Calculated properties

We ran hybrid DFT (HSE06) on CsGeBiI6 (P-31m) and found that its calculated band gap is 0.92 eV.
When C8H4N2 (P21/c) (at 1 GPa) is calculated with HSE06+D3, the calculated band gap is 4.15 eV.
When Zr2TiNb2N5 (R3m, rhombohedral) is calculated with DFT (r2SCAN), the calculated band gap is 0.00 eV.
We ran hybrid DFT (HSE06) on ScInS2 (P2, monoclinic) and found that its calculated band gap is 0.31 eV.
We ran PBEsol0 on AlInSe2 (I-42d, tetragonal) (2 GPa) and found that its calculated band gap is 2.17 eV.
When ZnCd2Te3 (P3m1, trigonal) is calculated with hybrid DFT (HSE06), the calculated band gap is 1.68 eV.
We ran DD-RSH-CAM on C4H12F4O2Te2Pb2 (P-1) (at 4.5 GPa) and found that its calculated band gap is 5.38 eV.
When CuW (Pmma, orthorhombic) (keeping the WIr lattice) is calculated with hybrid DFT (HSE06), the calculated band gap is 0.00 eV.
When SnCs2GeI6 (R3m, rhombohedral) (uniaxial [11-20] strain of -2%) is calculated with rev-vdW-DF2, the calculated band gap is 0.27 eV. Measurements on SnCs2GeI6 (alloy, R3m) find a band gap of 1.5 eV (film, optical absorption).
We ran r2SCAN+D4+SOC on C6FI2N3O6 (C2) (+2% uniaxial strain along [001]) and found that its calculated band gap is 2.16 eV.
When Cu2BaSi (P6_3/mmc, hexagonal) is calculated with DFT (r2SCAN), the calculated band gap is 0.00 eV.
When SnLi2MgSe4 (I-4, tetragonal) is calculated with MN15, the calculated band gap is 3.99 eV. Experiment gives SnLi2MgSe4 (orthorhombic diamond-like, Pmn21) a band gap of 2.62 eV (powder, 300 K, UV-vis-NIR diffuse reflectance).
We ran DFT (LDA) on C10H5ClO3 (P-1, triclinic) and found that its calculated band gap is 2.06 eV.
We ran r2SCAN+SOC on LiNbIrAl (P-42m) (-1.6% biaxial strain in the (100) plane) and found that its calculated band gap is 0.00 eV.
When cesium silicofluoride (Cs2SiF6) (Fm-3m, cubic) is calculated with hybrid DFT (HSE06), the calculated band gap is 9.39 eV.
When scandium orthotantalate (ScTaO4) (P2_1, monoclinic) (+3% [100]/[010] shear strain) is calculated with hybrid DFT (HSE06), the calculated band gap is 4.67 eV.
When PtZrSnSe6 (P312) (on the lattice of HfZrSnSe6) is calculated with PBEsol0, the calculated band gap is 1.64 eV.
We ran DFT (PBEsol) on Mg3WNi12 (P4/mmm) and found that its calculated band gap is 0.00 eV.
We ran DFT (LDA) on Ru6Zr2C (Fm-3m, cubic) (keeping the Ti2Ru6C lattice) and found that its calculated band gap is 0.00 eV.
When TiBi (P213) is calculated with hybrid DFT (HSE06), the calculated band gap is 0.00 eV.
We ran evGW@r2SCAN on Mg3BN3 (P4/mmm) (+1.5% biaxial strain in the (100) plane, other dimensions held) and found that its calculated band gap is 2.06 eV.
We ran DFT (LDA) on α-titanous chloride (R-3, rhombohedral) (keeping the VCl3 lattice) and found that its calculated band gap is 0.00 eV.
When TiTa2Si2C5 (P3m1, trigonal) (P3m1 chemical order, 20% hetero-pairs) is calculated with DFT (PBEsol), the calculated band gap is 0.00 eV.
When Ga2Al4Sb5P (P3m1) is calculated with hybrid DFT (HSE06), the calculated band gap is 0.63 eV.
When Hg3Cd5S7Te (Cm, monoclinic) is calculated with hybrid DFT (HSE06), the calculated band gap is 1.18 eV.
We ran DFT (r2SCAN) on CoIr4Ru3 (Amm2, orthorhombic) (uniaxial [100] strain of +3%) and found that its calculated band gap is 0.00 eV.
We ran DFT (r2SCAN) on RuW2Ta (Fm-3m, cubic) and found that its calculated band gap is 0.00 eV.
When WTi3Se3Te5 (P3m1, trigonal) is calculated with hybrid DFT (HSE06), the calculated band gap is 0.00 eV.
We ran hybrid DFT (HSE06) on Rh5Zn4Al (P4/mmm) and found that its calculated band gap is 0.00 eV.
When NbHf3C3N (Amm2, orthorhombic) (keeping the Hf3ZrC3N lattice) is calculated with AM05, the calculated band gap is 0.00 eV.
We ran DFT (PBEsol) on AlRu5Mo4 (P4/mmm, tetragonal) (+1.5% [100]/[001] shear strain) and found that its calculated band gap is 0.00 eV.
When GeSi7 (Cm) (+0.8% biaxial strain in the (010) plane) is calculated with DFT (r2SCAN), the calculated band gap is 0.69 eV.